Crystal; Space group; System; Theory; Volume [Å³ per atom]; measured
thallium arsenic selenide; R3m; under 3 GPa; WC; 25.3; Tl3AsSe3 (R3m) at ambient pressure: volume 28.50 Å³/atom (diffraction)
nickel monoaluminide; R-3m; -1.6% uniaxial strain parallel to [1-100]; PBEsol; 12.1; unstrained NiAl (Pm-3m): volume 11.96 Å³/atom (diffraction)
Cu2SnS3; Cm; +2% uniaxial strain along [100]; r2SCAN; 20.2; unstrained Cu2SnS3 (Cc): volume 20.06 Å³/atom (293 K, diffraction)
Al4 As4 Ga1 Sb1; R3m; -; MACE-MPA-0 (machine-learned potential); 24.4; -
Ga1 In3 S1 Se3; P3m1; under biaxial strain of -3% in the (0001) plane; LDA; 25.4; -
rock salt tantalum monocarbide; Fm-3m; under 3 GPa; SevenNet-0 (machine-learned potential); 11.2; TaC (Fm-3m) at ambient pressure: volume 11.04 Å³/atom (diffraction)
Pd1 Si4 Ti1 Zr2; Pm; under biaxial strain of -1.2% in the (001) plane; PBE; 16.6; -
titanium tetrafluoride; I4/mmm; -; PET-OMat-S+D3(BJ) (machine-learned potential); 12.8; -
Au1 Bi1 Na4 S4; C2/m; -1.2% uniaxial strain parallel to [010]; PET-MAD-S 1.6 (machine-learned potential); 24.3; -
C5 Hf1 Si4; P3m1; -; PBEsol; 11.3; -
Co1 Ni1 Si4; R-3m; under biaxial strain of +2% in the (0001) plane; vdW-DF-cx; 13.3; -
F3 Mg1 N3 Pt3; Pm; under biaxial strain of -3% in the (001) plane; LDA; 12.2; -
Hg1 Mg1 S4 Zn2; P3m1; P3m1 ordering, 10% unlike pairs; r2SCAN; 21.8; -
β-pyrochlore CsOs₂O₆; -; under 3 GPa; MACE-MPA-0 (machine-learned potential); 14.8; -
Al3 Ga1 In1 P5; Imm2; under biaxial strain of -2.4% in the (010) plane; PBE+D4; 20.6; -
alpha-Zr; P63/mmc; -3.6% biaxial strain in the (0001) plane; PBEsol; 21.7; unstrained Zr (P63/mmc): volume 23.28 Å³/atom (diffraction)
Ir3 Pb1; Pm-3m; -; PBEsol; 15.9; -
hydrophilite (calcium chloride); -; -; PET-OMAD-S (machine-learned potential); 27.7; volume 28.09 Å³/atom (diffraction)
Sb2 Sc2 Se1 Te5; R3m; -; PBE+D3(BJ); 28.8; -
As2 Ca1 Zn2; P-3m1; -; PBEsol; 20.4; volume 21.03 Å³/atom (diffraction)
ordered GeS₀.₇₅Se₁.₂₅; C2; under biaxial strain of -2% in the (001) plane; optB88-vdW; 25.5; -
GaInN2; Pmc21; Pm order with 67% unlike pairs; PET-MAD-S 1.6 (machine-learned potential); 13.3; -
C1 Ge4 Sn3; P3m1; -; PBE; 24.8; -
Lu1 Mo4 Nb1; F-43m; -; PBEsol; 17.6; -